First-principles data

[LAK] tetragonal YInN2 [P4/mmm]: cell volume per atom = 14.1 A^3/atom
[PET-OMAD-S (machine-learned potential)] MoSe2, freestanding sheet, in the MoS2 lattice: lowest zone-center optical phonon frequency (negative if imaginary) = 164.2 cm^-1
[HSE06@PBE] trigonal Se [P3221], (0001) in-plane biaxial strain of +0.8%: calculated direct band gap = 1.183 eV; vs experimental value: unstrained Se (P3221): smallest direct gap 1.95 eV (at an unstated temperature)
[DFT (PBE)] Cd3ZnSe2Te2 [Cm], -1% uniaxial strain along [001]: cell volume per atom = 31.0 A^3/atom
[DFT (PBEsol)] orthorhombic AuGaSeTe [I212121]: D_calc = 7.333 g/cm³, mean NN distance = 2.543 Å, a-axis length = 6.014 Å, unit-cell edge length b = 6.067 Å, c-axis lattice parameter = 11.75 Å, average of the 4 shortest interatomic distances from the Au site = 2.641 Å
[DFT-LDA] cubic LaAg [Pm-3m] (remark: without LO-TO splitting): highest-frequency Γ mode without LO–TO splitting = 108 cm^-1
[DFT (PBEsol)] orthorhombic ordered Sn0.25Ge0.25Si0.5O2 [Imm2], under 15 GPa pressure: electron effective mass m* = 0.34 m_e
[MACE-MPA-0 (machine-learned potential)] Ta5NbN3 [Cm], +2% biaxial strain in the (001) plane, other dimensions held: strain energy E_s = 20.92 meV/atom, average in-plane normal stress (+ tensile, − compressive) = 11.74 GPa